ZnGeN2 in R-3m, -1% biaxial strain in the (10-10) plane by r2SCAN meta-GGA => volume 9.4 Å³/atom; vs lab value: unstrained ZnGeN2 (Pna21): volume 11.40 Å³/atom (diffraction)
AlBr2I in No. 194 by DFT (PBEsol) => formation energy -0.56 eV/atom
Rb2ZnGeS4 in I-42m, on the lattice of Rb2ZnGeSe4 by HSE06 hybrid DFT (remark: without LO-TO splitting) => highest zone-center phonon frequency 385 cm-1
rutile SnO2 by PET-OMAD-S+D3(BJ) (machine-learned potential) => volume 12.0 Å³/atom; vs lab value: volume 11.92 Å³/atom (diffraction)
LaY2Cu3O6 in C2/m by r2SCAN meta-GGA => density 5.155 g/cm³, mean distance to the nearest neighbour 1.937 Å, lattice constant a 6.296 Å, lattice constant b 10.91 Å, lattice constant c 6.035 Å, β of the conventional cell 110.3 °
CaYB4 in No. 191 by PET-OMat-S (machine-learned potential) => bulk modulus 122 GPa
Pb2SeS3 in No. 6 by HSE06 hybrid DFT (remark: doubtful: the cell and its end members may not have kept one structure) => energy of mixing from PbSe2 and PbS2 in the Pnnm structure -0.925 meV/atom
Ga4SiGe3O14 in No. 166 by r2SCAN meta-GGA => volume 9.4 Å³/atom